compound  space group  lab value  method  result
Li₃Bi₃Te₂O₁₂  Ia-3d, no. 230  -  DFT-HSE06  calculated smallest direct gap 4.46 eV; calculated SOC-corrected band gap 3.68 eV
Na₂AlWO₅F  Imma, no. 74  -  DFT-HSE06  calculated smallest direct gap 4.44 eV
AgCd2InSe4  I-42m  -  HSEsol  calculated smallest direct gap 1.11 eV; crystal density 5.76 g/cm3; energy above the convex hull of competing phases 1 meV atom⁻¹
Ba3Y2MoO9  Immm  -  DFT-HSE06  calculated smallest direct gap 2.78 eV; calculated SOC-corrected band gap 2.76 eV
Y₂Si₃O₃N₄  P2₁, no. 4  -  DFT-HSE06  calculated smallest direct gap 5.12 eV
Cu2ZnSiTeS3  Cm  -  DFT-HSE06  calculated smallest direct gap 1.93 eV; calculated SOC-corrected band gap 1.85 eV; crystal density 4.56 g/cm3; energy above the convex hull of competing phases 46 meV atom⁻¹
Be4SeS3  P63mc  -  DFT-HSE06  calculated smallest direct gap 4.60 eV; crystal density 2.93 g/cm3; energy above the convex hull of competing phases 16 meV atom⁻¹
CsVTeO5  P21/c  -  DFT-HSE06  calculated smallest direct gap 4.61 eV
half-Heusler TiIrSb  F-43m  smallest direct gap = 2.4 eV (powder, diffuse reflectance), optical gap = 2.4 eV (diffuse reflectance)  DFT-HSE06  calculated smallest direct gap 2.54 eV; calculated SOC-corrected band gap 1.59 eV
Li₆Zn₃Ga₂WS₁₂  P222, no. 16  -  DFT-HSE06  calculated smallest direct gap 1.15 eV
YHfTaO₆  Pna2₁, no. 33  -  DFT-HSE06  calculated smallest direct gap 6.08 eV; crystal density 8.07 g/cm3; energy above the convex hull of competing phases 18 meV atom⁻¹
BiZnO₃  R3, no. 146  -  DFT-r2SCAN  calculated smallest direct gap 1.46 eV